- rhombohedral Cd2PCl in R3m, No. 160: GGA-PBEsol volume 27.2 Å³ per atom
- orthorhombic SnGe2SiO8 in Pmmm, No. 47: LDA volume 9.7 Å³ per atom
- CdSnO3 in R32, +3% biaxial strain in the (11-20) plane: GGA-PBE volume 13.9 Å³ per atom
- orthorhombic La2Ti2O7 in Cmc21, No. 36: GGA-PBEsol volume 12.4 Å³ per atom; vs expt.: La2Ti2O7 (P21): volume 12.65 Å³/atom (diffraction)
- delafossite CuAlO2 in R-3m, +1.6% biaxial strain in the (0001) plane: r²SCAN volume 10.2 Å³ per atom; vs expt.: unstrained CuAlO2 (R-3m): volume 10.04 Å³/atom (diffraction)
- Nb2O5 in Pbam, +1.5% biaxial strain in the (001) plane: GGA-PBE volume 18.5 Å³ per atom; vs expt.: unstrained Nb2O5 (C2/c): volume 11.91 Å³/atom (diffraction)
- rhombohedral Sr2Hf7O16 in R-3, No. 148: MACE-MPA-0 (machine-learned potential) volume 12.7 Å³ per atom
- Lu3Fe2Si3 in Cmcm: GGA-PBE volume 17.2 Å³ per atom
- tetragonal TaCoCuAl in P4mm, No. 99: PET-OMat-S (machine-learned potential) volume 13.5 Å³ per atom
- L12 Pt3Fe: GGA-PBEsol (remark: not the ground state) volume 14.3 Å³ per atom; vs expt.: volume 14.42 Å³/atom (diffraction)
- orthorhombic Si5CGe4 in Imm2, No. 44, (001) biaxial strain, ε = +0.5%: GGA-PBEsol volume 18.6 Å³ per atom
- Co2GeSi in P21, -1% uniaxial strain along [001]: PET-OMat-S (machine-learned potential) volume 11.6 Å³ per atom
- face-centered cubic Ag: GGA-PBE volume 17.9 Å³ per atom; vs expt.: volume 17.05 Å³/atom (293 K, diffraction)
- hexagonal ZnBC in P-6m2, No. 187: MACE-MPA-0 (machine-learned potential) volume 11.5 Å³ per atom
- paraelectric LiNbO3, under 6 GPa pressure: LDA volume 10.0 Å³ per atom; vs expt.: LiNbO3 (R-3c) at ambient pressure: volume 10.29 Å³/atom (diffraction)
- Ti3Sb in Pm-3n, -1% uniaxial strain along [110]: PET-OMAD-S (machine-learned potential) volume 17.0 Å³ per atom; vs expt.: unstrained Ti3Sb (Pm-3n): volume 17.76 Å³/atom (diffraction)